{"compound": "alpha-quartz germanium(IV) oxide", "space_group": "P3₁21", "system": "(0001) slab, slab thickness = 7.5 Å", "method": "DFT (LDA)", "E_vac − E_VBM [eV]": 8.47}
{"compound": "IrO2", "space_group": "Pa-3", "system": "(110) surface, 5.2 Å film", "method": "DFT-PBEsol", "remark": "doubtful: the cells may differ in a second way, such as a distortion that only some of them made, so their differences needn't come from the stated change", "vacuum work function [eV]": 5.50}
{"compound": "ferroelectric lithium metaniobate", "space_group": "R3c", "method": "DFT-PBE", "unit-cell parameter a [Å]": 5.186, "c-axis length [Å]": 14.00, "measured": "a = 5.147, c = 13.856 Å (trigonal R3c, 298 K)"}
{"compound": "GaAlB₄N₆", "space_group": "Cm", "system": "neutral vacant N site (site 6 of 6), 36-atom supercell", "method": "DFT (LDA)", "remark": "doubtful", "net magnetic moment of the simulation cell (spin only) [μB]": 0.332, "highest spin moment of any atom [μB]": 0.052}
{"compound": "IrRh₃As₄I₄", "system": "two-dimensional structure", "method": "DFT-PBEsol", "vacuum work function [eV]": 4.60}
{"compound": "In2TeSe", "space_group": "P63mc", "system": "sheet, 1 layer", "method": "rev-vdW-DF2", "electron band mass [m₀]": 0.17}
{"compound": "CoAu3", "space_group": "Pm-3m", "method": "DFT-PBE", "remark": "not the ground state; doubtful: it includes the strain energy of another functional's geometry", "ΔH_mix from the Fm-3m end members Au and Co [meV atom⁻¹]": 249.4}
{"compound": "Hf₂ZrSn₃N₈", "space_group": "P1", "system": "neutral vacant N site (site 5 of 8), 28-atom supercell", "method": "DFT-PBEsol", "mean outward displacement of first-shell atoms from the defect site [Å]": -0.150, "maximum host-atom displacement Δr_max [Å]": 0.213}
{"compound": "TaWMoP₃", "space_group": "P3m1", "system": "C substituting for P (next to 3 Ta and 3 W), substitution level 1/12", "method": "DFT-PBE", "D(E) averaged from about 0.4 eV below to about 0.4 eV above E_F [states/eV per atom]": 0.398}
{"compound": "zinc-blende gallium monoarsenide", "space_group": "F-43m", "system": "neutral As-on-Ga antisite, 32-atom cell, As-rich growth conditions", "method": "DFT-PBE", "formation energy [eV]": 1.25}
{"compound": "Fe", "space_group": "Fm-3m", "system": "neutral Fe interstitial, 27-atom cell", "method": "DFT-PBEsol", "remark": "doubtful", "D(E) averaged from about 0.4 eV below to about 0.4 eV above E_F [states/eV per atom]": 1.347, "spin polarization near E_F [%]": -4.89, "net magnetic moment of the simulation cell (spin only) [μB]": 4.43, "highest spin moment of any atom [μB]": 1.816}
{"compound": "MgAlB₄", "space_group": "Immm", "system": "Cd substituting for Al, substitution level 1/4", "method": "LAK", "D(E) averaged from about 0.4 eV below to about 0.4 eV above E_F [states/eV per atom]": 0.149}
{"compound": "rhombohedral germanium(II) telluride", "system": "(11-20) slab, slab thickness = 12.5 Å", "method": "DFT-r2SCAN", "calculated electronic band gap [eV]": 0.71, "measured": "bulk GeTe (distorted rock salt, R3m): band gap = 0.6 eV"}
{"compound": "ordered CdS₀.₅Se₀.₅", "space_group": "P4/mmm", "system": "(110) slab, slab thickness = 5.5 Å", "method": "revPBE", "conduction band minimum below the vacuum level [eV]": 4.34}
{"compound": "HfZrSe4", "space_group": "P21/m", "system": "sheet, 2 layers", "method": "optB88-vdW", "E_vac − E_VBM [eV]": 5.70}
{"compound": "ordered MoS₀.₂₅Te₁.₇₅", "space_group": "P3m1", "system": "neutral interstitial Cu atom, 36-atom supercell", "method": "rev-vdW-DF2", "maximum host-atom displacement Δr_max [Å]": 0.371}
{"compound": "Pb₆SeS₅", "space_group": "C2/m", "system": "(010) slab, slab thickness = 19.2 Å", "method": "DFT-HSE06", "calculated smallest valence-to-conduction band gap at the same k-point [eV]": 0.781}
{"compound": "HfZrTiN₃", "space_group": "P3m1", "system": "O substituting for N (next to 3 Hf and 3 Zr), substitution level 1/12", "method": "DFT-PBE", "unit-cell parameter a [Å]": 3.170, "c-axis length [Å]": 7.714, "mean dopant–neighbour distance over the 6 closest atoms [Å]": 2.327, "volumetric strain based on volume per atom [%]": 0.108}
{"compound": "ordered Hf₀.₅Ti₀.₅O₂", "space_group": "P2₁/m", "system": "(010) slab, slab thickness = 5.5 Å", "method": "SCAN", "remark": "doubtful: it includes the strain energy of another functional's geometry", "surface formation energy [J m⁻²]": 1.25}
{"compound": "TiSSe", "system": "two-dimensional structure", "method": "DFT-PBEsol", "remark": "doubtful", "vacuum work function [eV]": 5.51}
{"compound": "SrLiFeO₃", "space_group": "P2/m", "system": "F substituting for O (site 4 of 4), F doping level: 8.33%", "method": "DFT-PBEsol", "unit-cell parameter a [Å]": 5.959, "unit cell dimension b [Å]": 3.458, "c-axis length [Å]": 7.806, "mean dopant–neighbour distance over the 2 closest atoms [Å]": 1.971, "volumetric strain based on volume per atom [%]": -0.233}
{"compound": "VTiSi₂", "space_group": "Cmmm", "system": "Y substituting for vanadium, substitution level 1/8", "method": "DFT-r2SCAN", "D(E) averaged from about 0.4 eV below to about 0.4 eV above E_F [states/eV per atom]": 0.653}
{"compound": "yttrium hexaboride", "space_group": "Pm-3m", "system": "La substituting for Y, substitution level 1/4", "method": "rSCAN", "D(E) averaged from about 0.4 eV below to about 0.4 eV above E_F [states/eV per atom]": 0.115}
{"compound": "BiSbSe₃", "space_group": "Pnma", "method": "DFT-HSE06", "calculated smallest valence-to-conduction band gap at the same k-point [eV]": 1.466}